Computed values

ZrNb₃C₂P₂ [P3m1, No. 156] was studied in PET-MAD-S 1.6 (machine-learned potential), where its lowest optical phonon at the zone centre (negative if imaginary) equals 110.6 cm⁻¹.
ScReNi4 [F-43m] was studied in GGA-PBEsol, where its bulk modulus equals 214 GPa.
Within r²SCAN, LiAlSe₂ (lithium aluminum selenide) [I-42d, No. 122] is found to have a density of 3.434 g/cm³, a mean distance to the nearest neighbour of 2.436 Å, a lattice constant a of 5.870 Å, a lattice constant c of 10.77 Å and a mean distance from the Li site to its 4 nearest neighbours of 2.557 Å.
Within HSEsol, the Ta-Ru compound Ta₂Ru [I4/mmm, No. 139] is found to have a lowest optical phonon at the zone centre (negative if imaginary) of 158.5 cm⁻¹.
Within GGA-PBEsol, ScSe (scandium selenide) [P6₃mc, No. 186] is found to have a volume of 26.0 Å³ per atom. In experiments on ScSe (Fm-3m), the volume is 20.09 Å³/atom (diffraction).
Within HSE, AuIn₃P₂Se₂ [P-4m2, No. 115] is found to have a calculated band gap of 0.26 eV.
Within GGA-PBEsol, YRh₂GaBC [Fmm2, No. 42] is found to have a volume of 14.3 Å³ per atom.
Within AM05, CsKLi₂Te₂ (cesium potassium lithium telluride) [P4mm, No. 99] is found to have a volume of 33.3 Å³ per atom.